The (10-10) facet of Al₂Zr₆P (P-62m, No. 189) (film 13.0 angstroms in thickness) was studied in DFT-PBEsol, where its N(E) within ~0.2 eV of EF equals 0.926 states/eV per atom.
The (11-20) facet of SnGaZr₄C₂ (P-6m2, No. 187) (film 5.0 angstroms in thickness) was studied in PET-OMAD-S (machine-learned potential), where its specific surface energy equals 2.1 J/m2.
A Fe substitutional on Mn (FeMn) (site 1 of 2) in Rh₂Mn₃Se₈ (C2/m, No. 12) (site fraction 1/6) was studied in HISS (remark: not the ground state), where its net spin magnetic moment per cell equals 21 μ_B and its highest spin magnetic moment among all atomic sites equals 4.623 μ_B.
GaZnTiHf (I-4m2, No. 119) was studied in DFT (r2SCAN), where its N(E) within ~0.2 eV of EF equals 0.734 states/eV per atom and its ⟨vF⟩ equals 3.436 10⁵ m/s.
The (100) surface of Mg3ZnO4 (Imm2) (5.2 Å film) was studied in vdW-DF-C09 (remark: doubtful: it includes the strain energy of another functional's geometry), where its specific surface energy equals 1.5 J/m2.
The (110) facet of RuTi₃ (Fm-3m, No. 225) (film 8.8 angstroms in thickness) was studied in hybrid DFT (HSE06), where its calculated band gap equals 0.0 eV.
Within BLYP, a Bi substitutional on Zn (BiZn) in ZnMg₂S₂Se (Cmc2₁, No. 36) (site fraction 1/8) is found to have a net spin magnetic moment per cell of 1 μ_B and a highest spin magnetic moment among all atomic sites of 0.538 μ_B.
The (10-10) facet of CoFe₄ (P-3m1, No. 164) (film 4.2 angstroms in thickness) was studied in DFT (r2SCAN), where its N(E) within ~0.2 eV of EF equals 0.636 states/eV per atom, its DOS spin polarization near EF equals -53.87 % and its highest spin magnetic moment among all atomic sites equals 3.147 μ_B.
Within DFT (r2SCAN), CsGeSbBr₆ (P312, No. 149) is found to have a softest optical mode frequency at q = 0 (negative if unstable) of -62.77 cm-1.
Within HSE03, the (001) facet of Al₃Ga₂N₅ (I4/mmm, No. 139) (film 10.3 angstroms in thickness) is found to have a calculated band gap of 3.6 eV. Experimentally, Al3Ga2N5 (alloy, P63mc) has a band gap of 5.0 eV (film, 10 K, band-edge photoluminescence peak).
The (11-20) facet of Co₂Fe₂Mn₃ (R3m, No. 160) (film 4.8 angstroms in thickness) was studied in DFT-PBEsol (remark: doubtful), where its electron work function equals 4.2 eV.
Within optB86b-vdW, RuNiLaGe₂ (I-4m2, No. 119) is found to have a N(E) within ~0.4 eV of EF of 0.668 states/eV per atom.
Within r2SCANh, a neutral F self-interstitial (Fᵢ) in CrSrF₅ (C2/c, No. 15) (cell size N_atoms = 28) is found to have a calculated widest band gap in the vicinity of the Fermi level of 2.606 eV, a calculated highest occupied to lowest unoccupied eigenvalue gap of 0.494 eV, a net spin magnetic moment per cell of 11 μ_B and a highest spin magnetic moment among all atomic sites of 2.538 μ_B.
The (11-20) facet of AlHf₄C₂Te (P-6m2, No. 187) (film 8.4 angstroms in thickness) was studied in DFT (r2SCAN), where its N(E) within ~0.2 eV of EF equals 0.530 states/eV per atom.
The (10-10) facet of Al₃MnY₃Si₂ (P-62m, No. 189) (film 5.9 angstroms in thickness) was studied in HSE03 (remark: not the ground state; doubtful), where its electron work function equals 3.1 eV.
Within HSE12s, the (11-20) facet of Nb₂CSb (R-3m, No. 166) (film 6.5 angstroms in thickness) (remark: doubtful: it includes the strain energy of another functional's geometry) is found to have a specific surface energy of 2.1 J/m2.
A La substitutional on Hf (LaHf) in TiHf₂Se₄Te₂ (C2/m, No. 12) (site fraction 1/6) was studied in SevenNet-l3i5 (machine-learned potential) (remark: doubtful: it includes the strain energy of another functional's geometry), where its substitutional energy equals -0.4 eV.
An Au substitutional on Pt (AuPt) (8-fold site) in Pt₃HfY₂Si₄ (P-4m2, No. 115) (site fraction 1/9) was studied in DFT (r2SCAN), where its N(E) within ~0.4 eV of EF equals 0.298 states/eV per atom.
Au₃Li₂NaC₆ (R32, No. 155) was studied in PET-OMAD-S (machine-learned potential), where its polycrystalline shear modulus in the Voigt-Reuss-Hill approximation equals 20.30 GPa, its VRH-averaged elastic modulus E equals 51.40 GPa, its highest Γ-point phonon frequency of the simulation cell equals 1973 cm-1, its LiAuC₂–NaAuC₂ mixing energy (P-6m2 endmembers as reference) equals 3.425 meV atom⁻¹ and its polycrystalline Poisson's ratio ν (Hill average) equals 0.266.
Within hybrid DFT (HSE06), the (10-10) facet of Zn₂Cu₇ (P-62m, No. 189) (film 6.0 angstroms in thickness) is found to have a N(E) within ~0.2 eV of EF of 0.277 states/eV per atom.
Within DFT (LDA), a W substitutional on Ge (WGe) in stannite ZnCu₂GeS₄ (I-42m, No. 121) (site fraction 1/4) (remark: doubtful: the moment doesn't fit the electron count, so bands are partly filled on this k-mesh) is found to have a calculated widest band gap in the vicinity of the Fermi level of 0.281 eV and a calculated highest occupied to lowest unoccupied eigenvalue gap of 0.000 eV. In the lab, undoped ZnCu2GeS4 (stannite, I-42m) shows a band gap of 2.25 eV (300 K, direct).
CdCl₂ (R-3m, No. 166) was studied in PBEsol+D3(BJ), where its average electron effective mass equals 0.71 m₀.
The (100) surface of ZrTiN (Pmmn) (9.5 Å film) was studied in DFT (LDA) (remark: doubtful: it includes the strain energy of another functional's geometry), where its specific surface energy equals 2.7 J/m2.
Within r2SCAN+D3(BJ), SnZrS₃Se (Pmn2₁, No. 31) is found to have an average volume per atom of 24 A^3/atom.